First-principles data

formula; symmetry; system; method; remark; result; observed
monoclinic lithium zinc zirconium nitride (Li₂ZnZr₂N₄); Pm, monoclinic; -; DFT-HSE06; -; "computed min. direct gap 2.88 eV; theoretical density 5.32 g/cm3"; -
cubic Cu₃SbS₃; P2₁3, cubic; -; r2SCAN+rVV10; with most of the surface rearranged; "weighted surface energy of the Wulff shape 0.38 J/m²; Wulff shape flatness 1; elongation of the equilibrium crystal shape 1; sphericity of the Wulff shape 0.92; energy of formation of a 5 nm nanocrystal -0.144 eV atom⁻¹"; -
NiAgAl2; Fm-3m; -; DFT-r2SCAN; -; average volume per atom 13.8 Å³/atom; -
rhombohedral nickel tin iodide (Ni₂SnI₆); R3m, rhombohedral; -; r2SCAN+rVV10; -; computed band gap 0.69 eV; -
monoclinic BeS (beryllium sulfide); Cc, monoclinic; -; DFT-r2SCAN; -; ΔEf -1.15 eV atom⁻¹; BeS (F-43m): formation enthalpy -56.1 kcal/mol (298 K)
rhombohedral RhPdAl₂ intermetallic; R3̄m, rhombohedral; (011̄5) facet; DFT-r2SCAN; -; WF 4.65 eV; -
orthorhombic cesium rhodium palladium telluride (Cs₆RhPd₂₃Te₁₂); Immm, orthorhombic; -; DFT-r2SCAN; -; "theoretical density 7.51 g/cm3; energy above the convex hull of competing phases 89 meV/atom; E_coh 3.55 eV atom⁻¹; DOS at the Fermi level 0.71 per eV per atom"; -
monoclinic Hf₂Ti₂C₃H; C2/m, monoclinic; -; DFT-r2SCAN; -; average volume per atom 11.4 Å³/atom; -
monoclinic calcium yttrium thorium carbide (CaY₆ThC₁₀); Pm, monoclinic; -; DFT-r2SCAN; -; average volume per atom 16.4 Å³/atom; -
trigonal BaTb₂Rh₃Ir₃ intermetallic; P3̄m1, trigonal; (0001) facet; DFT-r2SCAN; -; WF 2.18 eV; -
HfO2; Pbca; -; DFT-r2SCAN; -; ΔEf -3.79 eV atom⁻¹; HfO2 (phase not stated): formation enthalpy -273.6 kcal/mol, or -3.955 eV/atom (298.15 K, combustion calorimetry)
monoclinic Pb₂MoO₅ (dilead molybdate); Cc, monoclinic; -; HSE06+D3; -; ΔEf -1.52 eV atom⁻¹; Pb2MoO5 (C2/m): formation enthalpy -1274 kJ/mol (298.15 K, solution calorimetry)
Cs4Bi2S; C2/m; -; r2SCAN+rVV10; -; B0 16 GPa; -
CuIn3Se5; P21; -; DFT-HSE06; -; "computed min. direct gap 1.05 eV; computed band gap with SOC 0.98 eV"; CuIn3Se5 (phase not stated): band gap 1.21 eV (ordered vacancy compound, depends on preparation)
trigonal zirconium nitride (Zr₁₄N₁₅); P3̄m1, trigonal; -; DFT-r2SCAN; -; average volume per atom 12.2 Å³/atom; -
tetragonal magnesium gallium telluride (MgGa₂Te₄); I4̄, tetragonal; interstitial hydrogen atom; the study of a defect (r2SCAN, against HSE06's band edges); -; ΔHf of the defect at EF = E_VBM + Eg/2 in its most favorable growth limit 1.75 eV; -
hexagonal sodium strontium arsenide (NaSrAs); P6̄2m, hexagonal; (112̄2) facet; DFT-r2SCAN; perhaps lowered by a distortion; surface energy per unit area 0.73 J/m²; -
monoclinic In₁₆Ga₁₅Si₂P₃₁; Pm, monoclinic; -; HSEsol; -; ΔEf -0.35 eV atom⁻¹; -
orthorhombic molybdenum zinc silicide (Mo₃ZnSi₅); Fdd2, orthorhombic; -; DFT-r2SCAN; -; ΔEf -0.33 eV atom⁻¹; -
monoclinic tantalum iridium germanide (TaIr₄Ge); P2₁/m, monoclinic; -; DFT-r2SCAN; -; "rigidity modulus 152 GPa; Young's modulus (Y) 391 GPa"; -
Mg3Ti4Co4Cu3Sb7; R3; -; DFT-r2SCAN; -; net magnetization 0.00 Bohr magnetons per atom; -
Sc2SbAs; P4/nmm; -; DFT-r2SCAN; -; B0 78 GPa; -
Y7Pd3; P63mc; no spin; DFT-r2SCAN; -; "theoretical density 5.77 g/cm3; E_coh 4.66 eV atom⁻¹; DOS at the Fermi level 1.915 per eV per atom"; -
monoclinic Li₂Ga₂W₃TeO₁₆; P2, monoclinic; -; DFT-r2SCAN; -; "rigidity modulus 68 GPa; Young's modulus (Y) 176 GPa"; -